Calculated properties

When CdSnS$_2$ (space group #186) is calculated with r2SCAN, the average volume per atom is 27 Å³/atom. We ran HSE06 on V$_2$Ti$_2$O$_7$ (space group #2) and found that its average volume per atom is 12 Å³/atom. We ran rev-vdW-DF2 on Ni$_5$SiSe$_2$ (space group #139) and found that its average volume per atom is 14 Å³/atom. We ran PET-MAD-S 1.6 (machine-learned potential) on IrRhZn$_4$Si$_2$ (space group #187) and found that its average volume per atom is 15 Å³/atom. We ran r2SCAN+SOC on Ag$_2$In$_2$GaSn$_3$ (space group #21) and found that its average volume per atom is 23 Å³/atom. When Au$_8$Al (space group #139) is calculated with EAM (force field), the average volume per atom is 17 Å³/atom. We ran r2SCAN on MoB (space group I41/amd) and found that its average volume per atom is 10 Å³/atom. Experimentally, it has a volume of 10.23 Å³/atom (diffraction). When In3Ga2ScN6 (space group Pmm2) is calculated with GFN1-xTB (tight binding), the average volume per atom is 13 Å³/atom. We ran HSE06 on Zr$_5$TiGa$_2$C$_2$ (space group #38) and found that its average volume per atom is 17 Å³/atom. We ran PET-OMat-S (machine-learned potential) on Co$_2$FeSi (space group #221) and found that its average volume per atom is 11 Å³/atom. When Cu$_3$VSSe$_3$ (space group #160) is calculated with LDA, the average volume per atom is 20 Å³/atom. We ran r2SCAN on K2NaUCl6 (space group Fm-3m) and found that its average volume per atom is 31 Å³/atom. When Ca$_4$Ir$_4$RuAu$_3$ (space group #10) is calculated with PET-OMat-S (machine-learned potential), the average volume per atom is 19 Å³/atom. When Pb5STe4 (space group C2/m) is calculated with PET-MAD-S 1.6 (machine-learned potential), the average volume per atom is 33 Å³/atom. When Nb$_3$WMo$_6$ (space group #11) is calculated with PET-OMAD-S (machine-learned potential), the average volume per atom is 16 Å³/atom. We ran PET-OMAD-S (machine-learned potential) on RhAg2Zn3 (space group P4/mmm) and found that its average volume per atom is 14 Å³/atom. When Ca$_2$Pd$_2$Zn (space group #12) is calculated with PBEsol, the average volume per atom is 21 Å³/atom. When LaRhP (space group #109) is calculated with r2SCAN+SOC, the average volume per atom is 21 Å³/atom. We ran MACE-MPA-0 (machine-learned potential) on Ir$_4$Mg$_2$CdSi (space group #42) (remark: doubtful: it relaxed to a cell whose proportions differ from the given one's by over 8%) and found that its average volume per atom is 15 Å³/atom. We ran PET-OMAD-S (machine-learned potential) on Lu3In3Te2Se4 (space group P1) and found that its average volume per atom is 28 Å³/atom. When BaIr2BAs (space group I4mm) is calculated with r2SCAN, the average volume per atom is 19 Å³/atom. When CaRhPtGa2 (space group P4/nmm) is calculated with MACE-MPA-0 (machine-learned potential), the average volume per atom is 19 Å³/atom. We ran PBEsol on Ti5MoSi2 (space group P-4m2) and found that its average volume per atom is 15 Å³/atom. We ran r2SCAN+SOC on Nb$_3$MoAl$_4$ (space group #107) and found that its average volume per atom is 17 Å³/atom.